Computed values

| Formula | Symmetry | Case | Method | Atomic volume [Å³ per atom] | experiment |
|---|---|---|---|---|---|
| wolframite nickel tungsten oxide | - | non-spin-polarized | DFT-r2SCAN | 10.3 | NiWO4 (P2/c): volume = 10.65 Å³/atom (diffraction) |
| TaTiBa2O6 | P4/mmm, #123 | - | DFT-PBE | 13.6 | - |
| ZrSiO4 (zirconium(IV) silicate) | C2, #5 | - | MACE-MPA-0 (machine-learned potential) | 23.7 | ZrSiO4 (I41/amd): volume = 10.95 Å³/atom (diffraction) |
| NiFe3Si | P2_13, #198 | (001) plane strained biaxially by +3.6% | SevenNet-l3i5 (machine-learned potential) | 11.7 | - |
| spinel dimagnesium silicate | - | uniaxial [001] strain of +2% | PBE+D3(BJ) | 9.7 | unstrained Mg2SiO4 (Fd-3m): volume = 9.36 Å³/atom (diffraction) |
| Zr2SSe3 | P3m1, #156 | - | PBE+D3(BJ) | 23.7 | - |
| B-Ta2O5 | C2/c | at 6 GPa | vdW-DF-cx | 11.4 | Ta2O5 (Pmmm) at ambient pressure: volume = 12.73 Å³/atom (diffraction) |
| Ga3In3N4As2 | P3m1, #156 | uniaxial [0001] strain of +2.25% | DFT-PBEsol | 17.0 | - |